[PBEsol] corundum-type Ti2O3, Sn on the Ti site, x_Sn = 25%: cell parameter a = 5.306 angstrom, cell parameter along the c axis = 13.79 angstrom, ⟨d⟩ from the doped site to its 6 NNs = 2.451 angstrom, per-atom volume change ΔV/V0 = 9.874 %
[r2SCAN] ZnMg4O5 (R-3m, No. 166): cell parameter a = 2.979 angstrom, cell parameter along the c axis = 36.46 angstrom
[PBE] rock-salt HfC (Fm-3m, No. 225), P on the C site, 1/16 substitution: cell parameter a = 4.693 angstrom, ⟨d⟩ from the doped site to its 6 NNs = 2.465 angstrom, per-atom volume change ΔV/V0 = 2.662 %
[PBE] WHfO4 (P-1, No. 2): cell parameter a = 5.012 angstrom, unit cell dimension b = 5.138 angstrom, cell parameter along the c axis = 5.366 angstrom, calculated density = 10.52 g/cm3, mean NN distance = 2.058 angstrom, shortest interatomic distance = 2.005 angstrom
[LDA] akimotoite (MgSiO3) (R-3), Sn substituting for Mg, 1 in 14: cell parameter a = 4.731 angstrom, cell parameter along the c axis = 13.59 angstrom, ⟨d⟩ from the doped site to its 6 NNs = 2.313 angstrom, per-atom volume change ΔV/V0 = 2.557 %
[PBE] InGa5P6 (P3m1), Zn substituting for Ga (site 1 of 5), 6.67% Zn: cell parameter a = 3.921 angstrom, cell parameter along the c axis = 19.54 angstrom, ⟨d⟩ from the doped site to its 4 NNs = 2.391 angstrom, per-atom volume change ΔV/V0 = -0.281 %
[PBE] α-cristobalite SiO2: cell parameter a = 5.074 angstrom, cell parameter along the c axis = 7.074 angstrom, calculated density = 2.191 g/cm3, mean NN distance = 1.636 angstrom, shortest interatomic distance = 1.636 angstrom [expt.: a = 4.97, c = 6.92 Å (α cristobalite), density = 2.3 g/cm³ (cristobalite, listed as specific gravity)]
[PBE] Si7C (P-43m, No. 215): cell parameter a = 5.201 angstrom
[PBEsol] InSc3O6 (R3), Hg substituting for In, 1 in 4: cell parameter a = 5.379 angstrom, cell parameter along the c axis = 14.35 angstrom, ⟨d⟩ from the doped site to its 6 NNs = 2.311 angstrom, per-atom volume change ΔV/V0 = 0.811 %
[PBEsol] InScN2 (P2/m, No. 10), O on the N site (site 4 of 4), 1/12 substitution: cell parameter a = 5.586 angstrom, unit cell dimension b = 3.232 angstrom, cell parameter along the c axis = 7.916 angstrom, ⟨d⟩ from the doped site to its 6 NNs = 2.319 angstrom, per-atom volume change ΔV/V0 = 0.252 %
[PBE] Al2CuAg (Pmm2, No. 25), In on the Ag site, x_In = 25%: cell parameter a = 2.894 angstrom, unit cell dimension b = 4.259 angstrom, cell parameter along the c axis = 5.222 angstrom, ⟨d⟩ from the doped site to its 12 NNs = 2.948 angstrom, per-atom volume change ΔV/V0 = 4.740 %
[r2SCAN] sulvanite-type TaCu3S4: cell parameter a = 5.495 angstrom, calculated density = 5.001 g/cm3, mean NN distance = 2.325 angstrom, S–neighbour distance averaged over the 4 closest atoms = 2.344 angstrom [expt.: a = 5.519 Å (powder, X-ray diffraction)]
[PBE] InZn5 (R32, No. 155), Ga on the Zn site (9-fold site), 1/20 substitution: cell parameter a = 4.618 angstrom, cell parameter along the c axis = 17.77 angstrom, ⟨d⟩ from the doped site to its 9 NNs = 2.871 angstrom, per-atom volume change ΔV/V0 = 1.155 %
[LDA] Co3Ti3GeSi2 (P-62m, No. 189), As on the Si site, x_As = 25%: cell parameter a = 5.949 angstrom, cell parameter along the c axis = 3.690 angstrom, ⟨d⟩ from the doped site to its 9 NNs = 2.486 angstrom, per-atom volume change ΔV/V0 = 0.685 %
[r2SCAN] HgCdTe2 (P3m1, No. 156): cell parameter a = 4.640 angstrom, cell parameter along the c axis = 7.606 angstrom
[PBE] InCuSSe (P3m1, No. 156), Zr on the In site, 1/9 substitution: cell parameter a = 4.086 angstrom, cell parameter along the c axis = 6.595 angstrom, ⟨d⟩ from the doped site to its 4 NNs = 2.496 angstrom, per-atom volume change ΔV/V0 = 0.839 %